{"formula": "Ca2Zn3CdSe4Te2", "sg": "P1, No. 1", "xc": "MS-B86bl", "calculated E_gap [eV]": 1.59}
{"formula": "GaAl3PAs3", "sg": "Cm, No. 8", "case": "on the lattice of GaAl3PSb3", "xc": "HSE", "calculated E_gap [eV]": 1.13}
{"formula": "YZn2Si2", "sg": "C2/m, No. 12", "case": "on the lattice of YAl2Si2", "xc": "HSE03", "calculated E_gap [eV]": 0.00}
{"formula": "Y2Zn2AsSbO2", "sg": "P4mm, No. 99", "xc": "HSE", "calculated E_gap [eV]": 1.21}
{"formula": "CaPtAl", "sg": "P-62m, No. 189", "xc": "vdW-DF3-opt1", "calculated E_gap [eV]": 0.00}
{"formula": "InSbS3", "sg": "Cmc21, No. 36", "xc": "HSE06+D3(BJ)", "calculated E_gap [eV]": 1.03}
{"formula": "VPd2Au", "sg": "P4/mmm", "case": "+1.5% uniaxial strain along [100]", "xc": "HSE", "calculated E_gap [eV]": 0.00}
{"formula": "rock-salt NaBr", "sg": "Fm-3m", "case": "-1% uniaxial strain along [110]", "xc": "HSE06@PBE", "calculated E_gap [eV]": 5.30, "experiment": "unstrained NaBr (Fm-3m): band gap 7.7 eV (single crystal)"}
{"formula": "Ba2CuZnSn2", "sg": "P-6m2, No. 187", "xc": "HSE", "calculated E_gap [eV]": 0.00}
{"formula": "BaS2", "sg": "I4/mcm, No. 140", "case": "on the lattice of SrS2", "xc": "HSE12", "calculated E_gap [eV]": 2.56, "experiment": "BaS2 (C2/c): band gap 2.72 eV (nanostructure, diffuse reflectance)"}
{"formula": "rock-salt InN", "sg": "Fm-3m, No. 225", "case": "+1% uniaxial strain along [111]", "xc": "HSE", "calculated E_gap [eV]": 0.96, "experiment": "unstrained InN (wurtzite, P63mc): band gap 0.69 eV (0 K)"}
{"formula": "Sr2PdPtAs2", "sg": "Pc, No. 7", "xc": "PBEsol+DMFT", "calculated E_gap [eV]": 0.00}
{"formula": "Ti4C3O", "sg": "Cmmm, No. 65", "xc": "HSE", "calculated E_gap [eV]": 0.00}
{"formula": "SrSnV2O8", "sg": "P-3m1, No. 164", "case": "-4.5% biaxial strain in the (11-20) plane, other dimensions held", "xc": "r²SCAN", "calculated E_gap [eV]": 3.81}
{"formula": "AgAlSe2", "sg": "P-4m2", "case": "+1.5% biaxial strain in the (001) plane, other dimensions held", "xc": "RS-DDH", "calculated E_gap [eV]": 1.66, "experiment": "unstrained AgAlSe2 (I-42d): band gap 2.5 eV"}
{"formula": "TiPd5P", "sg": "P4/mmm", "xc": "HISS", "calculated E_gap [eV]": 0.00}